Simulation summary

Q: What does BEEF-vdW give for Zr2TiVS8 [P-3m1, No. 164] (P = 4 GPa)?
A: The calculated band gap is 0.00 eV.

Q: What does r2SCAN+rVV10 give for C16H4F10N4 [P-1, No. 2] (P = 2 GPa)?
A: The mean atomic volume is 9.5 Å³/atom.
Experiment gives C16H4F10N4 (P-1) at ambient pressure a volume of 10.82 Å³/atom (100 K, diffraction).

Q: What does LDA give for 6H-SiC (remark: doubtful: the result may have an error that comes from the set-up or the analysis)?
A: The harmonic mean of the directional hole effective masses is 0.646 mₑ.
Experimentally, SiC (P63mc) has a hole mass of 1 m_e (6H, single overall value).

Task: estimate the AM05 result for wurtzite-stannite Cu2ZnSnS4 (P = 12 GPa).
Answer: calculated band gap 0.74 eV

Q: What does r2SCAN give for Nb3Si5C8 [P3m1] (+2.4% uniaxial strain along [1-100], other dimensions held)?
A: The average distance from each atom to its closest neighbor is 1.948 Å, the shortest Si–neighbor distance in the first coordination shell is 1.884 Å and the largest Si–ligand distance in the first coordination shell is 1.968 Å.

Q: What does HSE06 give for MnIrO4 [P2/m, No. 10] (under biaxial strain of -2% in the (100) plane) (remark: doubtful)?
A: The magnetization M is 0.33 μB/atom.

Task: estimate the HSE06 result for B2GaAl2N5 [I-4m2, No. 119].
Answer: calculated lowest direct band-gap energy E_dir 4.615 eV

Task: estimate the LDA result for C20H14N2O8 [P-1] (at 2 GPa).
Answer: mean atomic volume 8.2 Å³/atom
Measurements on C20H14N2O8 (P-1) at ambient pressure find a volume of 9.84 Å³/atom (296 K, diffraction).

Q: What does MACE-MPA-0 (machine-learned potential) give for Lu4AuCu2Ga [R-3m, No. 166]?
A: The incompressibility is 79 GPa.

Q: What does PBEsol give for Co4FePtNi12 [P-1, No. 2] (+1% [100] uniaxial strain)?
A: The mean atomic volume is 10.8 Å³/atom.

Task: estimate the MACE-MPA-0 (machine-learned potential) result for TiO [Fm-3m, No. 225].
Answer: G_Hill 70.86 GPa, modulus of elasticity (Hill average) 191.8 GPa, relative energy E_rel (reference: P-62m structure) 13.93 meV atom⁻¹ and Voigt-Reuss-Hill Poisson ratio ν_VRH 0.353

Task: estimate the HSE06 result for ordered Mg0.25Hg0.5Zn0.25Te [Pmm2, No. 25] (-3% [001] uniaxial strain).
Answer: calculated lowest direct band-gap energy E_dir 1.177 eV, harmonic mean of the directional hole effective masses 0.199 mₑ, E(ε) − E(0) 2.474 meV atom⁻¹ and uniaxial stress (tension positive) -0.788 GPa

Q: What does PET-OMat-S (machine-learned potential) give for LaIrC2 [P41, No. 76]?
A: The mean atomic volume is 15.4 Å³/atom.

Task: estimate the HSE06+BSE result for Ca2Ti2SnO8 [C2/m, No. 12].
Answer: E_b (lowest direct exciton) 1.111 eV, E_X (lowest bright state) 3.874 eV and index of refraction at 589 nm (excitons included) 2.138

Q: What does optB86b-vdW give for Ca2Au2Ga3Al [Cm] (at 4 GPa)?
A: The density of states within about 0.2 eV of the Fermi energy is 0.299 states/eV per atom.

Q: What does PBEsol give for Ba2IrCuO6 [I4/m, No. 87] (remark: doubtful)?
A: The spin polarisation of the electronic states near the Fermi level is 45.46 %.